DFT results

Cu2FeSiTe4 [Fmm2], -1.6% biaxial strain in the (001) plane / SevenNet-0 (machine-learned potential) / mean atomic volume 26.6 A^3/atom
W2S3Se [No. 156], -1.2% biaxial strain in the (0001) plane / GFN1-xTB (tight binding) / mean atomic volume 17.1 A^3/atom
V3Sb7 [Im-3m] / LDA / mean atomic volume 20.8 A^3/atom
Cd2SSe [No. 186] / PET-MAD-S 1.6 (machine-learned potential) / mean atomic volume 27.0 A^3/atom
AlBN2 [No. 164], at 1.5 GPa / revPBE+D3(BJ) / mean atomic volume 10.9 A^3/atom
BaNb3O6 [R3m], +1% uniaxial strain along [0001] / PET-OMat-S (machine-learned potential) / mean atomic volume 13.1 A^3/atom; vs measured: unstrained BaNb3O6 (R3m): volume 13.19 Å³/atom (diffraction)
Al2Ga3BN6 [No. 8], at 2 GPa / PBEsol / mean atomic volume 10.0 A^3/atom
bismuth antimonate [No. 65] / SevenNet-l3i5 (machine-learned potential) / mean atomic volume 14.6 A^3/atom; vs measured: BiSbO4 (C2/c): volume 12.86 Å³/atom (293 K, diffraction)
TaSi3Ge4 [No. 115] / PBEsol / mean atomic volume 22.3 A^3/atom
HfSi2N4 [No. 9] / PBEsol / mean atomic volume 10.6 A^3/atom
PbSn4Ge3 [No. 156] / SevenNet-l3i5 (machine-learned potential) / mean atomic volume 31.8 A^3/atom
Zn2SiGeP4 [No. 7] / PBEsol / mean atomic volume 19.2 A^3/atom